MgO2Zn (I4_1/amd) (+1% strain applied along the [100] axis) was studied in PET-OMAD-S (machine-learned potential), where its volume per atom equals 9.6 Å3/atom.
C2HfNb (P4/mmm) was studied in r2SCAN+rVV10, where its volume per atom equals 11.7 Å3/atom.
TaIrTe4 (Pmn21) (-1% biaxial strain in the (001) plane) was studied in r2SCAN+D3(BJ), where its volume per atom equals 26.3 Å3/atom.
BaBi4In4Sr (P-3m1) was studied in PBE, where its volume per atom equals 38.5 Å3/atom.
HgS2Zn (P3m1) was studied in SevenNet-l3i5 (machine-learned potential), where its volume per atom equals 23.5 Å3/atom.
In4GaAlN6 (P3m1) was studied in PBEsol, where its volume per atom equals 13.9 Å3/atom.
Ge5Si3 (Pm) was studied in PBEsol, where its volume per atom equals 21.8 Å3/atom.
Within r²SCAN, N4TaW3 (Amm2) (-1% (001) biaxial strain) is found to have a volume per atom of 10.2 Å3/atom.
Within PET-MAD-S 1.6 (machine-learned potential), W2MoGe3Si3 (I4mm) is found to have a volume per atom of 14.2 Å3/atom.
Within PBEsol, O3-NaO2Rh (+3% (0001) biaxial strain) is found to have a volume per atom of 11.1 Å3/atom. In the lab, unstrained NaO2Rh (R-3m) shows a volume of 10.75 Å³/atom (diffraction).
Bi3Gd5Ni (P6_3/mcm) was studied in PBE+U, where its volume per atom equals 27.9 Å3/atom.
C3Ge2Pb (P3m1) was studied in PET-OMat-S (machine-learned potential), where its volume per atom equals 14.3 Å3/atom.
Within spline MEAM (force field), face-centered cubic Mo is found to have a volume per atom of 15.2 Å3/atom. Measurements on Mo (Im-3m) find a volume of 15.59 Å³/atom (diffraction).
Al2C4Ta5Ti (P3m1) was studied in PET-MAD-S 1.6 (machine-learned potential), where its volume per atom equals 13.1 Å3/atom.
Within SevenNet-0 (machine-learned potential), O6PbSr2Ti (P4/mmm) is found to have a volume per atom of 14.0 Å3/atom.
Within r²SCAN, C2N4NbTa5 (Cm) (+3% strain applied along the [001] axis) is found to have a volume per atom of 11.8 Å3/atom.
Within AM05, potarite (HgPd) (P4/mmm) (+1.5% (001) biaxial strain) is found to have a volume per atom of 17.1 Å3/atom. As measured, unstrained HgPd (P4/mmm) has a volume of 16.95 Å³/atom (diffraction).
Within MACE-MPA-0 (machine-learned potential), RuPt2NiSi4 (Pm) is found to have a volume per atom of 14.2 Å3/atom.
Within PBE, Pb2TeS (P-4m2) is found to have a volume per atom of 42.7 Å3/atom.
WC-type NNb (P-6m2) (P = 2.5 GPa) was studied in r²SCAN, where its volume per atom equals 10.8 Å3/atom. Experimentally, NNb (P-6m2) at ambient pressure has a volume of 10.44 Å³/atom (diffraction).
Within r²SCAN, Ge2SeTe (Cm) is found to have a volume per atom of 26.1 Å3/atom.
HfO8Ti3 (C2/m) (+1.6% strain applied along the [001] axis) was studied in PET-OMat-S (machine-learned potential), where its volume per atom equals 11.2 Å3/atom.
Within PBE, O5V2 (I4/mmm) (P = 1.5 GPa) is found to have a volume per atom of 15.4 Å3/atom. As measured, O5V2 (Pmmn) at ambient pressure has a volume of 12.91 Å³/atom (diffraction).
Within GFN1-xTB (tight binding), Ga3AlAs4 (Pmm2) (+3% uniaxial strain along [100]) is found to have a volume per atom of 23.7 Å3/atom.